First-principles data

magnesium nickel oxide (Mg₃Ni₄O₈) (space group P1) by r²SCAN+U (remark: the magnetic order is undecided) → magnetic moment 0.04 μ_B/atom
Nd-Bi compound Nd₂Bi (space group I4/mmm), (110) surface plane by r²SCAN+rVV10 → surface energy γ 1.02 J/m^2
tin germanide (Sn₂Ge) (space group P4₃2₁2), temperature: 600 by Boltzmann equation in PET-MAD, on a structure that the potential relaxed and DFT didn't → relative coherence contribution to the lattice thermal conductivity at 600 K (BTE, machine-learned potential) 3.96 %, fractional four-phonon scattering rate Γ4/Γ_tot of heat-carrying phonons at 600 K from the Boltzmann transport equation (BTE) using an ML interatomic potential 18.6 %, Λ at κ_cum/κL = 0.5 (MLP-based phonon BTE, 600 K) 102.5 nm, a-axis lattice thermal conductivity at 600 K (BTE, machine-learned potential) 2.72 W/m·K, MLIP-BTE κl ∥ b at 600 K 2.72 W/m·K, lattice thermal conductivity along the c axis at 600 K (BTE, MLIP) 1.86 W/m·K
MnAl12 (space group Im-3), (111) surface by r2SCAN → surface energy γ 1.17 J/m^2
strontium oxide (SrO₃) (space group Aea2) by r2SCAN → shear modulus of elasticity 20 GPa, Young's modulus of elasticity 54 GPa
strontium nickel rhodium oxide (Sr₂NiRh₃O₈) (space group R3̄m) by r2SCAN → formation energy per atom -1.61 eV atom⁻¹
beryllium selenide (BeSe) (space group F4̄3m), temperature: 300, grain: 20 by Boltzmann equation in PET-MAD, on a structure that the potential relaxed and DFT didn't → relative coherence contribution to the lattice thermal conductivity at room temperature (BTE, machine-learned potential) 0.49 %, fractional four-phonon scattering rate Γ4/Γ_tot of heat-carrying phonons at room temperature from the Boltzmann transport equation (BTE) using an ML interatomic potential 8.7 %, Λ at κ_cum/κL = 0.5 (MLP-based phonon BTE, 300 K) 131.0 nm, a-axis lattice thermal conductivity at room temperature (BTE, machine-learned potential) 103.67 W/m·K, MLIP-BTE κl ∥ b at room temperature 103.67 W/m·K, lattice thermal conductivity along the c axis at room temperature (BTE, MLIP) 103.67 W/m·K
Sc₃AsSe (space group R3m) by r2SCAN → volumetric mass density 4.33 g/cm3, energy above the lowest-energy combination of other phases 94 meV per atom, crystal binding energy relative to isolated atoms 4.81 eV atom⁻¹, DOS(EF) 0.43 per eV per atom
Sr₂Br₃F₁₃ (space group P1̄), (100) surface plane by r2SCAN → E_vac − E_VBM 7.68 eV
CrB-type VB (space group Cmcm) by r2SCAN → phonon-limited resistivity at room temperature along the most conductive direction (r2SCAN) 8.84 μΩ cm, resistivity anisotropy ρ_max/ρ_min (r2SCAN) 1.52, phonon contribution to the resistivity at 77 K (Ziman formula, r2SCAN meta-GGA) 0.36 μΩ cm, temperature coefficient of the phonon-limited resistivity at room temperature 0.494 % per K, τ_Drude (300 K, r2SCAN) 28.2 fs, plasma energy ħω_p (r2SCAN) 4.15 eV
GeSe (space group R3m), (022̄1) surface plane by r2SCAN → surface energy γ 0.34 J/m^2
YScO2(O2) (space group Cm) by HSE06 → calculated min. direct gap 5.63 eV
Sc₂Pt₂GeTe (space group I4̄2d), (101) surface plane by r2SCAN → E_vac − E_VBM 3.84 eV
CaAlSiO₃N (space group Pnma) by r2SCAN → formation energy per atom -2.57 eV atom⁻¹
ThW6S8 (space group R-3) by r2SCAN → shear modulus of elasticity 60 GPa, Young's modulus of elasticity 153 GPa
tin tungsten oxide (SnWO₄) (space group Cmmm) by r²SCAN+U → cell volume per atom 11.9 A^3/atom [measured: SnWO4 (Pnna): volume = 13.65 Å³/atom (diffraction)]
LaTaO4 (space group C2/c) by HSEsol → magnetic moment 0.00 μ_B/atom
V-W-Mo compound V₃W₆Mo₂ (space group C2/m), (801̄) surface plane by r2SCAN → surface energy γ 3.31 J/m^2
V2Mo6MnFe (space group R3m), (11-23) surface by r2SCAN → surface energy γ 2.93 J/m^2
CaTm5MgS8 (space group Cmc21) by r2SCAN → reflectivity difference ΔR between polarisations at λ = 555 nm 37 points
ZnBeSe2 (space group R3m) by r²SCAN+rVV10 → cell volume per atom 19.7 A^3/atom
ordered Cs₀.₈₇₅Na₀.₁₂₅Pb (space group Pa3̄), temperature: 300 by r²SCAN+rVV10 → c-axis lattice thermal conductivity at room temperature from the Boltzmann transport equation with r2SCAN 0.14 W/m·K
AgIn₂AsS₂ (space group Cmc2₁) by r2SCAN → formation energy per atom -0.50 eV atom⁻¹
potassium iron platinum oxide (KFePtO₄) (space group P2/c), (100) surface plane by r²SCAN+U → surface energy γ 0.44 J/m^2
manganese iron bismuth antimonide (Mn₅FeBi₃Sb₃) (space group R3) by r2SCAN → formation energy per atom -0.06 eV atom⁻¹
lanthanum magnesium nitride (La₃Mg₂N₄) (space group R3̄m) by r²SCAN+rVV10 → reflectivity difference ΔR between polarisations at λ = 555 nm 2 points
SrBi₄Nb₂O₁₁Te (space group Pmc2₁), (100) surface plane by r2SCAN → E_vac − E_VBM 5.57 eV
LiInGa2 (space group P4/mmm) by r2SCAN → cell volume per atom 18.4 A^3/atom
Ga₄OSe₄ (space group Amm2) by r²SCAN with the gap of HSE06, with independent particles → extinction coefficient κ of the film at a wavelength of 248 nm 1.67, thin-film refractive index (n) at λ = 248 nm 3.29
MgPtO3 (space group R-3), temperature: 300 by Boltzmann equation in the hybrid HSE06 → Tr(κph)/3 at room temperature at the HSE06 level 21.5 W/m·K, phonon thermal conductivity κph in the direction where it is lowest, from the Boltzmann equation with HSE06 at room temperature 13.36 W/m·K, max/min LTC anisotropy at room temperature (DFT-HSE06 + BTE) 1.92, phonon ⟨Γ/ω⟩ at room temperature (HSE06, BTE) 0.88 %, HSE06 BTE fraction of phonon thermal conductivity arising from intermode tunneling at room temperature 1.08 %
Tl2Ta2Si3O12 (space group P213) by r2SCAN → formation energy per atom -2.77 eV atom⁻¹
lanthanum tin oxide (La₂Sn₂O₇) (space group Fd3̄m), temperature: 300 by Boltzmann equation in PET-MAD, on a structure that the potential relaxed and DFT didn't → relative coherence contribution to the lattice thermal conductivity at room temperature (BTE, machine-learned potential) 7.68 %, fractional four-phonon scattering rate Γ4/Γ_tot of heat-carrying phonons at room temperature from the Boltzmann transport equation (BTE) using an ML interatomic potential 8.5 %, Λ at κ_cum/κL = 0.5 (MLP-based phonon BTE, 300 K) 55.9 nm, a-axis lattice thermal conductivity at room temperature (BTE, machine-learned potential) 5.99 W/m·K, MLIP-BTE κl ∥ b at room temperature 5.99 W/m·K, lattice thermal conductivity along the c axis at room temperature (BTE, MLIP) 5.99 W/m·K